Computed values

GGA-PBEsol run on ZnPd5As [P4/mmm], on the lattice of MgPd5As (remark: without LO-TO splitting) finished: highest zone-center phonon = 235 cm⁻¹
PET-OMat-S (machine-learned potential) run on Ta3Li2 [I4/mmm] (remark: without LO-TO splitting) finished: highest zone-center phonon = 381 cm⁻¹
r²SCAN run on Hf₅Te [C2/m] (remark: without LO-TO splitting) finished: highest zone-center phonon = 153 cm⁻¹
r²SCAN+rVV10 run on Ta3Se2 [I4/mmm] (remark: without LO-TO splitting) finished: highest zone-center phonon = 229 cm⁻¹
GGA-PBEsol run on RbAgS [P6₃/mmc] (remark: without LO-TO splitting) finished: highest zone-center phonon = 208 cm⁻¹
PET-OMat-S (machine-learned potential) run on GaAl₅As₅Sb [P3m1] (remark: without LO-TO splitting) finished: highest zone-center phonon = 370 cm⁻¹
r²SCAN run on Zn2Cd4SeTe5 [P3m1], -1.5% biaxial strain in the (0001) plane (remark: without LO-TO splitting) finished: highest zone-center phonon = 218 cm⁻¹
MACE-MPA-0 (machine-learned potential) run on alpha-germanium monotelluride, -1% [1-100] uniaxial strain (remark: without LO-TO splitting) finished: highest zone-center phonon = 143 cm⁻¹; vs expt.: unstrained GeTe (R3m): highest zone-centre phonon 123 cm⁻¹ (Raman)
GGA-PBEsol run on LaOsSi₃ [I4mm], -3% (001) biaxial strain (remark: without LO-TO splitting) finished: highest zone-center phonon = 424 cm⁻¹
HSE run on caesium niobate [R3m] (remark: without LO-TO splitting) finished: highest zone-center phonon = 723 cm⁻¹
r²SCAN run on HfCo₂Ga [Fm-3m], -3% [111] uniaxial strain (remark: without LO-TO splitting) finished: highest zone-center phonon = 247 cm⁻¹
r²SCAN+rVV10 run on LuSBr [Pmmn] (remark: without LO-TO splitting) finished: highest zone-center phonon = 327 cm⁻¹
GGA-PBEsol run on Ba₂RuAlO₆ [Fm-3m], +4.5% shear, axes [110] and [001] (remark: not the ground state; without LO-TO splitting) finished: highest zone-center phonon = 721 cm⁻¹
rVV10 run on CS14 [R-3m] (remark: without LO-TO splitting) finished: highest zone-center phonon = 1484 cm⁻¹
r²SCAN run on monoclinic dicopper tin trisulfide (remark: without LO-TO splitting) finished: highest zone-center phonon = 354 cm⁻¹
GGA-PBEsol run on Zr₄In₂BN [P-3m1] (remark: without LO-TO splitting) finished: highest zone-center phonon = 566 cm⁻¹
rigid-ion Morse (force field) run on ordered Ba₀.₂₅Sr₀.₇₅O [Pm-3m], (001) plane strained biaxially by +2%, remaining dimensions unchanged (remark: without LO-TO splitting) finished: highest zone-center phonon = 439 cm⁻¹
r²SCAN run on dicalcium stannate [Pbam], +3% (001) biaxial strain (remark: without LO-TO splitting) finished: highest zone-center phonon = 593 cm⁻¹
r²SCAN run on ZrTiAs [I4/mmm], at 10 GPa (remark: without LO-TO splitting) finished: highest zone-center phonon = 382 cm⁻¹
r²SCAN run on caesium hexafluorobromate [R-3m] (remark: without LO-TO splitting) finished: highest zone-center phonon = 560 cm⁻¹; vs expt.: CsBrF6 (R-3): highest zone-centre phonon 562 cm⁻¹ (powder, Raman)
LDA run on LiTlBr2 [Cmcm] (remark: without LO-TO splitting) finished: highest zone-center phonon = 375 cm⁻¹
LDA run on AuPdSb [F-43m] (remark: without LO-TO splitting) finished: highest zone-center phonon = 164 cm⁻¹
GGA-PBEsol run on BeCdO₂ [I-42d], at 3 GPa (remark: without LO-TO splitting) finished: highest zone-center phonon = 721 cm⁻¹
PET-MAD-S 1.6+D3(BJ) (machine-learned potential) run on chalcopyrite zinc germanium diarsenide, at 2 GPa (remark: without LO-TO splitting) finished: highest zone-center phonon = 278 cm⁻¹; vs expt.: ZnGeAs2 (I-42d) at ambient pressure: highest zone-centre phonon 276 cm⁻¹ (room-temperature micro-Raman)
MACE-MPA-0 (machine-learned potential) run on epsilon-tricobalt nitride (remark: without LO-TO splitting) finished: highest zone-center phonon = 430 cm⁻¹
GGA-PBEsol run on K₂TeBr₄ [I4/mmm], lattice parameters set to K₂TeI₄ values (remark: without LO-TO splitting) finished: highest zone-center phonon = 156 cm⁻¹
GGA-PBEsol run on Ra₄AsP₃H₄ [R3m] (remark: without LO-TO splitting) finished: highest zone-center phonon = 2110 cm⁻¹
rVV10 run on ordered CaGe₂As₀.₅P₁.₅ [Pm] (remark: without LO-TO splitting) finished: highest zone-center phonon = 293 cm⁻¹
PET-OMat-S (machine-learned potential) run on Hf2ZrN [Immm] (remark: without LO-TO splitting) finished: highest zone-center phonon = 557 cm⁻¹
PET-OMAD-S (machine-learned potential) run on ScNi5 [F-43m], +0.8% biaxial strain in the (111) plane (remark: without LO-TO splitting) finished: highest zone-center phonon = 405 cm⁻¹
HSE06+D3(BJ) run on alpha-mercuric sulfide, (11-20) plane strained biaxially by +1.6%, remaining dimensions unchanged (remark: without LO-TO splitting) finished: highest zone-center phonon = 354 cm⁻¹; vs expt.: unstrained HgS (P3121): highest zone-centre phonon 342 cm⁻¹ (Raman and infrared spectroscopy)
GGA-PBEsol run on K₂PdSe₂ [Cmc2₁] (remark: without LO-TO splitting) finished: highest zone-center phonon = 238 cm⁻¹